When tetragonal ZnCdO2 [P4/mmm] (+2.4% axial strain in the [001] direction) is calculated with r2SCAN+D4, the D(E) averaged from about 0.2 eV below to about 0.2 eV above EF is 0.046 states/eV per atom, the strain energy is 2.872 meV atom⁻¹ and the uniaxial stress (tension positive) is 3.447 GPa.
When hexagonal RuB [P6_3/mmc] is calculated with PET-OMAD-S (machine-learned potential), the Voigt–Reuss–Hill shear modulus is 184.1 GPa, the aggregate Young's modulus Y (VRH) is 458.1 GPa, the energy difference ΔE with respect to the P-6m2 phase is 112.8 meV atom⁻¹, the Poisson's ratio (Hill) is 0.244, the longitudinal sound speed in the polycrystalline material is 7.662 km/s and the polycrystalline shear wave velocity is 4.456 km/s.
When monoclinic Mg3Zn2STe4 [Cm] (same cell size and shape as Cd3Zn2STe4) is calculated with HSE06, the calculated band-gap energy is 2.45 eV.
We ran PBEsol on tetragonal Hf3ScAg4 [I4mm] and found that its volume is 18.9 Å³/atom.
When Hg2AsI2 [P-1] is calculated with r2SCAN+D3(BJ), the hole effective mass mh* harmonically averaged over directions is 0.829 m0.
We ran PBEsol on tetragonal MgMoNi2C [P4/mmm] (same cell size and shape as MgFeNi2C) and found that its avg. NN distance rNN is 2.027 Å and its average Mo-site bond length (2 nearest neighbors) is 1.852 Å.
We ran HSE06 on tetragonal BaNi2P2 [I4/mmm] (remark: doubtful: it relaxed to a cell whose proportions differ from the given one's by over 8%) and found that its volume is 18.5 Å³/atom.
We ran r2SCAN on B3 BeSe (+1% equibiaxial strain in (001)) and found that its lowest ω_opt(Γ) (< 0 if imaginary) is 486.6 cm-1, its average high-frequency dielectric constant is 5.558, its zero-frequency electronic refractive index (directional average) is 2.357 and its birefringence Δn (ne − no) is -0.014. Measurements on unstrained BeSe (F-43m) find an electronic permittivity of 6.1.
When orthorhombic Y2Ir2Li [Immm] is calculated with PET-OMat-S (machine-learned potential) (remark: without LO-TO splitting), the highest Γ-point phonon frequency is 453 cm-1.
We ran r2SCAN on monoclinic Sc3In3Ga2N8 [P2/m] (-1.2% equibiaxial strain in (010)) and found that its εs is 54.9.
We ran DD-r2SCANH on trigonal MgCdZn4O6 [P3m1] and found that its calculated band-gap energy is 2.53 eV.
We ran LDA on CdZn4S5 [R3m] and found that its calculated Eg^dir is 1.372 eV. In the lab, CdZn4S5 (alloy, F-43m) shows a band gap of 3.25 eV (film, 190 nm, optical absorption).